DFT results

Task: estimate the PBEsol result for Cd5BeTe6 (P3m1).
Answer: volume per atom 32.3 Å3/atom

Task: estimate the rMS-RPBEl result for FeMn2Ge (P4/mmm).
Answer: volume per atom 12.0 Å3/atom

Task: estimate the SCAN+rVV10 result for PN2F5 (P1).
Answer: volume per atom 14.5 Å3/atom

Task: estimate the PBEsol result for Li7Co (Fm-3m) (remark: not the ground state).
Answer: volume per atom 15.9 Å3/atom

Q: What does SOGGA give for Al4Co3Rh (P4/mmm) (under uniaxial strain of +0.75% in the [001] direction)?
A: The volume per atom is 11.7 Å3/atom.

Task: estimate the HSE06+D3(BJ) result for PtTaSSe3 (P3m1).
Answer: volume per atom 20.0 Å3/atom

Q: What does r2SCAN give for InPd2Hf (P4/mmm) (under uniaxial strain of -0.75% in the [100] direction)?
A: The volume per atom is 18.1 Å3/atom.

Task: estimate the PBEsol result for AlFeMnV (F-43m).
Answer: volume per atom 11.5 Å3/atom

Q: What does PET-OMat-S (machine-learned potential) give for Sc4RhCo2Cd (R-3m)?
A: The volume per atom is 17.4 Å3/atom.

Experiment gives Ca2IrO4 (P-62m) a volume of 11.70 Å³/atom (diffraction).
Q: What does PBEsol give for Ca2IrO4 (I4/mmm)?
A: The volume per atom is 12.5 Å3/atom.

Q: What does PET-OMAD-S (machine-learned potential) give for Sn2MgSrSe4 (P2/m)?
A: The volume per atom is 26.1 Å3/atom.

Task: estimate the r2SCAN result for Hf7Ta (I4/mmm).
Answer: volume per atom 21.6 Å3/atom

Task: estimate the HSE06 result for SnC (P3m1).
Answer: volume per atom 15.9 Å3/atom

Task: estimate the vdW-DF2 result for ordered AlSeBr0.25Cl0.25I0.5 (P1).
Answer: volume per atom 33.2 Å3/atom

Task: estimate the MACE-MPA-0 (machine-learned potential) result for digadolinium carbide (Gd2C) (R-3m) (under uniaxial strain of -1% in the [0001] direction).
Answer: volume per atom 23.5 Å3/atom

Experimentally, NiTi2 (Fd-3m) has a volume of 14.94 Å³/atom (diffraction).
Q: What does PET-OMat-S (machine-learned potential) give for NiTi2 (I4/mcm)?
A: The volume per atom is 14.8 Å3/atom.